GeSb2SeTe3, sheet; DFT (LDA) (remark: doubtful); electron affinity (EA) 5.0 eV
ordered GaP0.5As0.5 (P3m1), ordered P3m1 structure with 33% unlike-atom pairs; GW (G0W0 from PBE); calculated band gap 1.8 eV; vs lab value: GaP0.5As0.5 (alloy, F-43m): band gap 2.0 eV (300 K)
Zr5CN4 (C2/m), -0.8% biaxial strain in the (100) plane; DFT (PBEsol); DOS within ~0.2 eV of EF 0.299 states/eV per atom; strain energy 2.598 meV/atom; average in-plane stress (σxx + σyy)/2 (tensile > 0) -4.224 GPa
Gd2Sn2O7 (Fd-3m); DFT (PBE); unit-cell parameter a 10.58 Å; volumetric mass density 7.442 g/cm^3; mean NN distance 2.142 Å; minimum first-shell distance around Sn 2.086 Å; distance from tin to the furthest atom in its first coordination sphere 2.086 Å; vs lab value: a = 10.45 Å (pyrochlore, powder, quoted from literature)
ordered MoSe1.5Te0.5 (P3m1), -0.8% biaxial strain parallel to (0001); PET-MAD-S 1.6+D3(BJ) (machine-learned potential); volume per atom 22 A^3/atom
Hg3SeTe2 (P3m1); DFT (PBEsol); volume per atom 33 A^3/atom
TiW4Ru5 (P4/mmm); vdW-DF2; DOS within ~0.2 eV of EF 0.944 states/eV per atom
MnFeGa (P63/mmc); DFT (PBEsol); volumetric mass density 8.153 g/cm^3; mean NN distance 2.419 Å; unit-cell parameter a 4.116 Å; lattice parameter c 5.011 Å; mean distance between the gallium site and the 11 closest atoms 2.569 Å
14H-SiC, +3% biaxial strain parallel to (0001); DFT (PBE); (0001) out-of-plane strain -0.566 %
ordered AlP0.5Sb0.5 (P-4m2); DFT (PBEsol) (remark: doubtful: it includes the strain energy of another functional's geometry); E_form -0.3 eV per atom
Ga5AlN6 (P31m), -0.75% biaxial strain parallel to (0001); PET-OMat-S+D3(BJ) (machine-learned potential); strain energy 1.709 meV/atom; average in-plane stress (σxx + σyy)/2 (tensile > 0) -3.285 GPa
GeSc4Te7 (P-3m1); optB88-vdW (remark: doubtful: it includes the strain energy of another functional's geometry); E_form -1.0 eV per atom
ZrTaW2Si8 (C222), [100] axis strained by -3%, remaining dimensions unchanged; DFT (PBEsol); mean NN distance 2.525 Å; minimum first-shell distance around Ta 2.550 Å; distance from tantalum to the furthest atom in its first coordination sphere 3.208 Å
ZrCu3O4 (P2/m), pressurized to 1.5 GPa; SCAN; max. atomic spin moment ms 0.636 Bohr magnetons
InGaS3 (R3c), under biaxial strain of +3% in the (0001) plane, other dimensions fixed; PBE0; calculated band gap 1.6 eV; vs lab value: unstrained InGaS3 (P61): band gap 2.73 eV (imaging spectroscopic ellipsometry)
SnTiO3 (Amm2), pressurized to 2.5 GPa; DFT (PBEsol); direction-averaged hole mass mh (harmonic mean) 0.420 m0
CuGaCr2Se6 (R3); SevenNet-0 (machine-learned potential) (remark: doubtful: it relaxed to a cell whose proportions differ from the given one's by over 8%; without LO-TO splitting); highest-frequency Γ mode without LO–TO splitting 233 cm^-1
AlCl3 (C2/m), +1.2% biaxial strain parallel to (001); PBE+D3; calculated band gap 5.0 eV
BaCaTi2O6 (Imm2), ε_[100] = -3%, uniaxial; DFT (PBE); unit-cell parameter a 5.460 Å; b-axis length 7.917 Å; lattice parameter c 5.763 Å; volumetric mass density 4.921 g/cm^3; mean NN distance 2.019 Å; minimum first-shell distance around Ti 1.847 Å
LiAg (P3m1), ε_[11-20] = +3%, uniaxial; DFT (PBE); unit-cell parameter a 2.897 Å; lattice parameter c 9.434 Å; volumetric mass density 5.411 g/cm^3; mean NN distance 2.759 Å; minimum first-shell distance around Ag 2.759 Å; distance from silver to the furthest atom in its first coordination sphere 3.022 Å; vs lab value: unstrained LiAg (CsCl type, Pm-3m): density 5.99 g/cm³
ordered Cd0.5Zn0.5S (P-4m2); PET-MAD-S 1.6 (machine-learned potential); shear modulus (VRH average) 22.82 GPa; Hill Young's modulus EH 61.48 GPa; elastic stiffness c11 103.2 GPa; elastic stiffness c12 36.03 GPa; elastic stiffness c13 58.90 GPa; elastic stiffness c33 88.66 GPa
A-site-ordered perovskite BaLaCo2O6; DFT (PBE); unit-cell parameter a 3.917 Å; lattice parameter c 7.655 Å; volumetric mass density 6.928 g/cm^3; mean NN distance 2.091 Å; minimum first-shell distance around Ba 2.770 Å; distance from barium to the furthest atom in its first coordination sphere 2.844 Å; vs lab value: a = 3.9, c = 7.716 Å (X-ray powder diffraction)
MgIr2Al (Fm-3m); DFT (LDA); DOS within ~0.2 eV of EF 0.282 states/eV per atom; average band velocity magnitude at EF 9.346 10⁵ m/s
ZnO, [1-100] axis strained by +2%, remaining dimensions unchanged; Tersoff (force field); lowest zone-center optical phonon frequency (negative if imaginary) 136.7 cm^-1
Ba6GaN5 (P63/mcm); r2SCAN+D3(BJ) (remark: without LO-TO splitting); highest-frequency Γ mode without LO–TO splitting 604 cm^-1
zinc-blende AlN, ε_[001] = -1%, uniaxial; DFT (PBE); calculated band gap 3.2 eV; vs lab value: unstrained AlN (zincblende, F-43m): band gap 5.4 eV (298 K)
GaAl2As3 (I-4m2), constrained to the GaAl2P3 lattice; TASK; calculated band gap 2.2 eV
Ba2NiAl3O8 (P21); PBE+U; unit-cell parameter a 5.346 Å; b-axis length 9.161 Å; lattice parameter c 8.862 Å; ∠(a, c) of the conventional cell 92.30 deg
Co2Ni (P4/nmm); DFT (LDA); net magnetization 1.2 μB per atom
Be3ZnO4 (Amm2); MACE-MPA-0 (machine-learned potential) (remark: without LO-TO splitting); highest-frequency Γ mode without LO–TO splitting 879 cm^-1
ordered Mg0.125Zn0.875O (Pm), ε_[010] = -0.8%, uniaxial; DFT (PBE); direction-averaged hole mass mh (harmonic mean) 0.546 m0; strain energy 0.274 meV/atom; longitudinal stress in uniaxial tension (+) or compression (−) -0.964 GPa
Pd2Co2GeSi (P-6m2); DFT (PBE) (remark: not the ground state; doubtful); net magnetization 0.4 μB per atom